DFT results

Experimentally, unstrained NaCrSe2 (R-3m) has a saturation moment per atom of 0.75 μB (single crystal, in a saturating field, 2 K, SQUID magnetometry). At the PW91 level, NaCrSe<sub>2</sub> (space group R-3m) (biaxial ε<sub>∥</sub> = +1%, (0001) plane) shows a magnetic moment of 0.75 Bohr magnetons per atom.
According to DFT-r2SCAN, Hf<sub>2</sub>ZrSiO<sub>8</sub> (space group Cmmm) has an electron effective mass m* of 1.05 m0.
According to PET-MAD-S 1.6 (machine-learned potential), Cd<sub>3</sub>SeTe<sub>2</sub> (space group Imm2) (at 2 GPa) has an atomic volume of 31.6 Å^3/atom.
At the DFT-PBE level, WTeO<sub>6</sub> (space group R-3) (remark: without LO-TO splitting) shows a highest phonon wavenumber at q = 0 (without LO–TO splitting) of 922 cm-1.
According to PET-OMat-S+D3(BJ) (machine-learned potential), Na<sub>2</sub>PtH<sub>6</sub> (space group Fm-3m) ((001) biaxial strain, ε<sub>∥</sub> = +3%, ε<sub>⊥</sub> = 0) has a strain energy of 3.464 meV per atom and a mean in-plane normal stress in the tension-positive convention of 1.698 GPa.
According to DFT-PBE, PtCu (space group I41/amd) has an electronic density of states near the Fermi level (within about 0.2 eV) of 0.802 states/eV per atom, an average Fermi velocity of 2.832 10⁵ m/s, a free-carrier plasma energy averaged over all directions of 4.273 eV, a basal-plane Drude plasma energy ħω_p of 4.200 eV, an intraband plasma energy for polarisation parallel to the c axis of 4.416 eV and a directionally averaged resistivity–mean free path product of 13.02 10⁻¹⁶ Ω m².
According to DFT-PBEsol, AlMo (space group P3m1) has an atomic volume of 15.4 Å^3/atom.
According to DFT-PBE, ordered Hg<sub>0.5</sub>Zn<sub>0.5</sub>F<sub>2</sub> (space group I4<sub>1</sub>/amd) has an enthalpy of formation of -1.74 eV/atom.
According to DFT-PBEsol, ordered ZnSe<sub>0.5</sub>Te<sub>0.5</sub> (space group Amm2) (remark: doubtful: it includes the strain energy of another functional's geometry) has an enthalpy of formation of -0.27 eV/atom.
According to DFT-r2SCAN, IrNiSi<sub>4</sub> (space group R-3m) (at 2.5 GPa) has an electronic density of states near the Fermi level (within about 0.2 eV) of 0.181 states/eV per atom.
At the DFT-PBE level, ordered Mg<sub>0.5</sub>Zn<sub>0.5</sub>O (space group Cm) shows a lattice parameter a of 10.81 angstrom, a unit-cell parameter b of 3.274 angstrom, a unit-cell edge length c of 11.29 angstrom, a mass per unit volume of 4.114 g cm⁻³, an average nearest-neighbor distance of 1.990 angstrom and a lattice angle β of the conventional cell of 100.2 degrees.
According to DFT-PBE, SnSi3O8 (space group C2/m) has an ε<sub>s</sub> of 15.4.
According to DFT-r2SCAN, a sheet of Hf3SnS8 has a CBM depth below vacuum of 6.29 eV.
According to DFT-r2SCAN, Y<sub>2</sub>InGaO<sub>6</sub> (space group P-6m2) (at the lattice parameters of Sc<sub>2</sub>InGaO<sub>6</sub>) has a calculated minimum vertical band gap of 3.652 eV.
At the DFT-PBE level, ordered Ga<sub>1.5</sub>Al<sub>0.5</sub>O<sub>3</sub> (space group R3) (remark: doubtful: it includes the strain energy of another functional's geometry) shows an enthalpy of formation of -2.06 eV/atom.
According to DFT-r2SCAN, a nanosheet of SbI<sub>3</sub> has an ionization energy of 6.38 eV.